Simulation summary

We ran DFT-PBE on PdPt3 [Pm-3m] and found that its density is 18.53 g/cm^3, its average nearest-neighbor distance ⟨d_NN⟩ is 2.798 Å, its unit cell dimension a is 3.958 Å, its mean Pd–neighbor distance (12 nearest neighbors) is 2.798 Å and its mean Pt–neighbor distance (12 nearest neighbors) is 2.798 Å. When orthorhombic calcium gallium silicide (CaGaSi3) [Fmm2, No. 42] is calculated with DFT-PBE, the density is 3.332 g/cm^3, the average nearest-neighbor distance ⟨d_NN⟩ is 2.638 Å, the unit cell dimension a is 6.215 Å, the b-axis length is 6.834 Å, the c is 9.107 Å and the mean Ga–neighbor distance (5 nearest neighbors) is 2.552 Å. We ran DFT-r2SCAN on monoclinic InGaAlSb2As [Pm, No. 6] and found that its density is 5.084 g/cm^3, its average nearest-neighbor distance ⟨d_NN⟩ is 2.591 Å, its unit cell dimension a is 7.523 Å, its b-axis length is 4.329 Å, its c is 10.63 Å and its angle between the a and c axes of the conventional cell is 90.00 deg. When cubic barium titanium tin oxide (Ba2TiSnO6) [Fm-3m, No. 225] is calculated with DFT-PBEsol, the density is 6.703 g/cm^3, the average nearest-neighbor distance ⟨d_NN⟩ is 2.162 Å, the unit cell dimension a is 8.105 Å, the mean Ti–neighbor distance (6 nearest neighbors) is 1.973 Å and the mean Sn–neighbor distance (6 nearest neighbors) is 2.079 Å. When CsK3F4 [Pm-3m] is calculated with DFT-r2SCAN, the density is 3.150 g/cm^3, the average nearest-neighbor distance ⟨d_NN⟩ is 2.780 Å, the unit cell dimension a is 5.561 Å, the mean Cs–neighbor distance (6 nearest neighbors) is 2.780 Å and the mean K–neighbor distance (6 nearest neighbors) is 2.780 Å. Experimentally, YTaO4 (P2/c) has a = 5.11, c = 5.292 Å (XRD, on the paper's own axes). Experimentally, YTaO4 (M' monoclinic, P2/c) has a density of 7.55 g/cm³ (lightly doped phosphor). We ran DFT-PBEsol on M'-YTaO4 [P2/c, No. 13] and found that its density is 7.631 g/cm^3, its average nearest-neighbor distance ⟨d_NN⟩ is 1.978 Å, its unit cell dimension a is 5.105 Å, its b-axis length is 5.421 Å, its c is 5.287 Å and its angle between the a and c axes of the conventional cell is 96.74 deg. When monoclinic indium aluminum gallium arsenide (In2Al2GaAs5) [C2, No. 5] is calculated with DFT-PBEsol, the density is 4.874 g/cm^3, the average nearest-neighbor distance ⟨d_NN⟩ is 2.491 Å, the unit cell dimension a is 13.01 Å, the b-axis length is 5.838 Å, the c is 9.200 Å and the angle between the a and c axes of the conventional cell is 134.8 deg. We ran DFT-PBE on monoclinic potassium sodium selenide (KNa3Se2) [C2/m, No. 12] and found that its density is 2.439 g/cm^3, its average nearest-neighbor distance ⟨d_NN⟩ is 2.935 Å, its unit cell dimension a is 17.54 Å, its b-axis length is 4.608 Å, its c is 10.58 Å and its angle between the a and c axes of the conventional cell is 122.1 deg.